{"formula": "MgAl4GeN6", "sg": "Pmn21", "xc": "HSE06", "theoretical band gap [eV]": 4.97}
{"formula": "Br1 P1 S2 Zn4", "sg": "I4̄", "xc": "HSE06", "theoretical band gap [eV]": 2.91}
{"formula": "LiYTe₅ (lithium yttrium telluride)", "sg": "Cmcm", "xc": "r²SCAN", "volume [Å³ per atom]": 36.1}
{"formula": "Sr3VO5", "sg": "P4212", "xc": "r²SCAN", "volume [Å³ per atom]": 15.4}
{"formula": "ScTe (scandium monotelluride)", "sg": "P4₂/mcm", "xc": "r2SCAN+rVV10", "density [g/cm³]": 5.68, "energy above competing phases [meV/atom]": 68, "cohesive energy [eV/atom]": 4.65, "states at Fermi level [per eV per atom]": 0.50, "measured": "ScTe (hexagonal, P63/mmc): density 5.65 g/cm³ (298 K)"}
{"formula": "intermetallic TaPd₁₂", "sg": "Im3̄", "xc": "r²SCAN", "volume [Å³ per atom]": 15.7}
{"formula": "intermetallic Gd₂₅Rh₅₃", "sg": "P3̄m1", "xc": "r²SCAN", "remark": "the magnetic order is undecided", "largest atomic moment [μB]": 7.13, "magnetisation [T]": 1.48, "size of the spin polarisation at Fermi level [%]": 10, "lead of parallel spins over the best other order [meV per magnetic atom]": 1}
{"formula": "Sr3Zr2O5S2", "sg": "Cmc21", "xc": "r²SCAN", "net moment [μB per atom]": 0.00}
{"formula": "Ni₁₃Rh₂O₁₆ (nickel rhodium oxide)", "sg": "R3̄m", "xc": "r2SCAN+U", "largest atomic moment [μB]": 1.69, "magnetisation [T]": 0.08, "lead of parallel spins over the best other order [meV per magnetic atom]": -91}
{"formula": "Co2ZnGa", "sg": "I4/mmm", "xc": "r²SCAN", "density [g/cm³]": 8.92, "energy above competing phases [meV/atom]": 50, "cohesive energy [eV/atom]": 3.49, "states at Fermi level [per eV per atom]": 0.54}
{"formula": "sinhalite (MgAlBO₄)", "xc": "r²SCAN", "volume [Å³ per atom]": 8.6, "measured": "volume 8.66 Å³/atom (diffraction)"}
{"formula": "Ce2 Ge1 Si1", "sg": "P2₁/m", "xc": "r²SCAN", "density [g/cm³]": 6.30, "energy above competing phases [meV/atom]": 25, "cohesive energy [eV/atom]": 4.92, "states at Fermi level [per eV per atom]": 0.75}
{"formula": "Ru2RhGe3", "sg": "P212121", "case": "(311) surface", "xc": "r²SCAN", "surface energy [J/m²]": 1.54}
{"formula": "CsHf₂Zr₂N₅ (cesium hafnium zirconium nitride)", "sg": "R3̄m", "xc": "r2SCAN+rVV10", "bulk modulus [GPa]": 172}
{"formula": "Pd13Be11Ga2", "sg": "Cmmm", "xc": "r²SCAN", "energy above competing phases [meV/atom]": 28, "states at Fermi level [per eV per atom]": 0.36}
{"formula": "intermetallic Ni₅Zn₈(211) surface", "sg": "I4̄3m", "case": "spin polarization neglected", "xc": "r²SCAN", "surface energy [J/m²]": 1.65}
{"formula": "Rb₂GdScO₄ (rubidium gadolinium scandium oxide)", "sg": "P3̄1m", "case": "gap: HSE06, wavelength: 589, thickness: 500", "xc": "an independent-particle absorption spectrum (r2SCAN+rVV10, shifted to HSE06's gap)", "theoretical height of the onset of absorption above the band gap [eV]": 0.36, "refractive index at 589 nm": 1.92, "birefringence at 589 nm": 0.075}
{"formula": "Pd9Au2Hg2InSb2", "sg": "Cmmm", "xc": "r²SCAN", "bulk modulus [GPa]": 133}
{"formula": "Ca₂AuAs₂ (calcium gold arsenide)", "sg": "P6̄m2", "xc": "r²SCAN", "density [g/cm³]": 5.62, "energy above competing phases [meV/atom]": 143, "cohesive energy [eV/atom]": 3.63, "states at Fermi level [per eV per atom]": 0.41}
{"formula": "HoMn2O4", "sg": "P2/m", "xc": "r2SCAN+U", "remark": "4f moments left out", "net moment [μB per atom]": 0.00}
{"formula": "Ca3 Li4 N6 Si2", "sg": "C2/c", "xc": "an estimate of Ce³⁺'s light (r2SCAN+U ΔSCF and a learned potential's force constants, scaled to measurement)", "estimated energy of Ce³⁺'s 5d-4f emission [eV]": 1.33}
{"formula": "Na3 O1 Sb1", "sg": "Cmc2₁", "xc": "HSE06", "theoretical least direct gap [eV]": 1.49, "theoretical band gap with spin-orbit coupling [eV]": 1.31}
{"formula": "Ca2 Cu1 Si3 Sr1 Zn2", "sg": "Cmcm", "xc": "LDA", "energy of formation [eV per atom]": -0.47}
{"formula": "BaAu₂O₂ (barium gold oxide)", "sg": "I4₁/amd", "xc": "the study of doping limits (r2SCAN, against HSE06's band edges)", "p-type doping limit above the valence-band top [eV]": -0.37, "n-type doping limit below the conduction-band bottom [eV]": 1.55}
{"formula": "ZrRhGe (zirconium rhodium germanide)", "sg": "Pnma", "xc": "r²SCAN", "net moment [μB per atom]": 0.00}
{"formula": "AgHg₂AlTe₄ (silver mercury aluminum telluride)", "sg": "I4̄2m", "xc": "r²SCAN", "volume [Å³ per atom]": 33.0}
{"formula": "Sc4MgCu3", "sg": "Im-3m", "case": "(321) surface", "xc": "r²SCAN", "surface energy [J/m²]": 1.30}
{"formula": "As36 Eu1 Ga18 Ge1 In16", "sg": "Pm", "xc": "HSE06", "theoretical band gap [eV]": 0.35}
{"formula": "CrTa₅Te₄ (chromium tantalum telluride)", "sg": "Cmmm", "xc": "r2SCAN+rVV10", "energy of formation [eV per atom]": -0.16}
{"formula": "Ag8 Li2 Mg5 Pb5 S20", "sg": "I4̄", "xc": "r²SCAN", "volume [Å³ per atom]": 24.3}
{"formula": "Ba3 O16 Rb5 Sb3 W1", "sg": "P1", "case": "neutral V_O, O-rich growth conditions", "xc": "r²SCAN", "defect formation energy [eV]": 2.18}
{"formula": "Ac3BiSc2S6", "sg": "Cmc21", "xc": "r2SCAN+rVV10", "density [g/cm³]": 6.09, "energy above competing phases [meV/atom]": 101, "cohesive energy [eV/atom]": 5.57}